{"formula": "Sn₃SeTe₂", "sg": "I4/mmm", "xc": "PBEsol", "density [g/cm³]": 6.468, "mean distance to the nearest neighbour [Å]": 3.029, "lattice constant a [Å]": 4.376, "lattice constant c [Å]": 18.51, "mean distance from the Sn site to its 6 nearest neighbours [Å]": 3.093}
{"formula": "AlGaO₃", "sg": "R3̄", "case": "at p = 12 GPa", "xc": "PBE", "lattice constant a [Å]": 4.858, "lattice constant c [Å]": 13.15, "density [g/cm³]": 5.362, "mean distance to the nearest neighbour [Å]": 1.868, "shortest distance from Ga to its first shell of neighbours [Å]": 1.906, "longest distance from Ga to its first shell of neighbours [Å]": 2.090}
{"formula": "PtHfS₂Se₂", "sg": "P3m1", "case": "uniaxial strain ε = -1% along [11̄00]", "xc": "r2SCAN+D3(BJ)", "lattice constant a [Å]": 3.622, "lattice constant c [Å]": 23.30, "density [g/cm³]": 7.427, "mean distance to the nearest neighbour [Å]": 2.499, "shortest distance from S to its first shell of neighbours [Å]": 2.414, "longest distance from S to its first shell of neighbours [Å]": 2.532}
{"formula": "TiNb₄Ta₃C₄", "sg": "P3m1", "xc": "PBE", "density of states within about 0.4 eV of the Fermi level [states/eV per atom]": 0.479}
{"formula": "GaInCdO₄", "sg": "R3m", "xc": "SevenNet-l3i5 (machine-learned potential)", "formation energy [eV/atom]": -1.5}
{"formula": "NiPtCoFe", "sg": "Pmmm", "case": "at p = 6 GPa", "xc": "MACE-MPA-0 (machine-learned potential)", "volume [Å³/atom]": 12}
{"formula": "GeTiCSn", "sg": "Pmm2", "case": "+1% (001) biaxial strain, out-of-plane dimension fixed", "xc": "PBE", "mean distance to the nearest neighbour [Å]": 2.235, "shortest distance from C to its first shell of neighbours [Å]": 2.031, "longest distance from C to its first shell of neighbours [Å]": 2.181}
{"formula": "PbZrO3", "sg": "Amm2", "case": "+2.4% biaxial strain in the (001) plane", "xc": "PET-MAD-S 1.6 (machine-learned potential)", "volume [Å³/atom]": 15, "measured": "unstrained PbZrO3 (Amm2): volume 14.36 Å³/atom (diffraction)"}
{"formula": "Si₂CGe", "sg": "Pmn2₁", "case": "-2.25% (001) biaxial strain, out-of-plane dimension fixed", "xc": "PBE", "remark": "doubtful", "energy relative to the unstrained cell [meV/atom]": 13.72}
{"formula": "Ge₃Si₃N₈", "sg": "R3", "xc": "PBEsol", "theoretical band gap [eV]": 3.0}
{"formula": "GaBP₂", "sg": "R3m", "xc": "PET-OMAD-S (machine-learned potential)", "elastic constant C44 [GPa]": 58.93, "Poisson's ratio (Hill average)": 0.250, "Vickers hardness (empirical estimate) [GPa]": 9.830, "longitudinal speed of sound in a polycrystal [km/s]": 7.163, "transverse speed of sound in a polycrystal [km/s]": 4.137, "elastic Debye temperature [K]": 547.8}
{"formula": "calcite-type FeBO₃", "sg": "R3̄c", "xc": "r2SCAN", "remark": "not the ground state", "net magnetic moment [μB/atom]": 1.0}
{"formula": "Ni₂NH", "sg": "P4̄m2", "case": "at p = 4 GPa", "xc": "PBEsol", "mean Fermi velocity [10⁵ m/s]": 1.808}
{"formula": "CuS", "sg": "P4₂/mmc", "case": "uniaxial strain ε = +1.6% along [100]", "xc": "MACE-MPA-0 (machine-learned potential)", "volume [Å³/atom]": 18, "measured": "unstrained CuS (P63/mmc): volume 17.04 Å³/atom (diffraction)"}
{"formula": "TiCl2", "sg": "P-3m1", "xc": "rVV10", "lattice constant a [Å]": 3.332, "lattice constant c [Å]": 6.213, "density [g/cm³]": 3.302, "mean distance to the nearest neighbour [Å]": 2.496, "measured": "a = 3.561, c = 5.875 Å, density 3.13 g/cm³ (298 K)"}
{"formula": "ReMoS₃Se", "sg": "P3m1", "xc": "PBE", "density of states within about 0.2 eV of the Fermi level [states/eV per atom]": 0.483, "spin polarisation near the Fermi level [%]": 18.56, "largest spin moment on one atom [μB]": 0.449}